Computed values

Calculations on normal spinel MgAl2O4 with r2SCAN, Reuss's bound at 300 K yield a bulk modulus of 193 GPa. As measured, it has a bulk modulus of 197.9 GPa (spinel, 298 K, adiabatic).

Calculations on AlB2-type ScB2 with r2SCAN+D3 yield a bulk modulus of 201 GPa. As measured, it has a bulk modulus of 196 GPa (powder, high-pressure X-ray diffraction).

With HSE, we obtain for B4 C1 (Cm, No. 8) a bulk modulus of 252 GPa. Measurements on B4 C1 (rhombohedral, R-3m) find a bulk modulus of 254 GPa (298 K).

Calculations on Ti4Ni2O (Fd-3m) with vdW-DF2 yield a bulk modulus of 152 GPa.

With revTPSS, we obtain for cubic CsPbCl3 (Pm-3m) a bulk modulus of 22 GPa. Experimentally, it has a bulk modulus of 20.5 GPa (cubic perovskite, single crystal, 323 K, adiabatic, Hill average from single-crystal elastic constants, ultrasonic pulse).

Calculations on diamond cubic Sn with SCAN yield a bulk modulus of 42 GPa. In experiments on Sn (Fd-3m), the bulk modulus is 42.5 GPa (semiconducting form).

With vdW-DF2, we obtain for NaCl-type YbTe a bulk modulus of 35 GPa. When YbTe (Fm-3m) is measured, the bulk modulus is 46 GPa (298 K).

With r2SCAN+D3, we obtain for orthorhombic LaGaO3 (Pnma) a bulk modulus of 184 GPa. In experiments on LaGaO3 (Pnma), the bulk modulus is 165 GPa (second-order Birch-Murnaghan fit to published V-P data).

With HSE, we obtain for B6 Eu1 (Pm-3m, No. 221) a bulk modulus of 155 GPa. Experiment gives it a bulk modulus of 167 GPa (single crystal, 200 K, ultrasonic).

With vdW-DF-cx, we obtain for α-SnSe (Pnma, No. 62) a bulk modulus of 37 GPa. In the lab, it shows a bulk modulus of 31 GPa (isothermal).

Calculations on rock-salt BaS (Fm-3m) with HSE yield a bulk modulus of 44 GPa. Experimentally, it has a bulk modulus of 55.1 GPa (high-pressure X-ray diffraction).

Calculations on Ca1 Zn2 (Imma, No. 74) with GGA-PBE yield a bulk modulus of 44 GPa.

Calculations on CsCl-type MgAg with revPBE+D3 yield a bulk modulus of 78 GPa. When it is measured, the bulk modulus is 66.2 GPa (beta', single crystal, 250 K, from single-crystal elastic constants).

Calculations on Co3Al2Si3O12 garnet with r2SCANh yield a bulk modulus of 192 GPa.

Calculations on sylvanite (AgAuTe4) with PBE0, Reuss's bound, as under hydrostatic pressure yield a bulk modulus of 27 GPa. When it is measured, the bulk modulus is 41.1 GPa (low-pressure monoclinic P2/c, single crystal, 300 K, high-pressure XRD).

Calculations on Ti2AlN MAX phase with PBE0 yield a bulk modulus of 178 GPa. Experimentally, it has a bulk modulus of 169 GPa (MAX phase).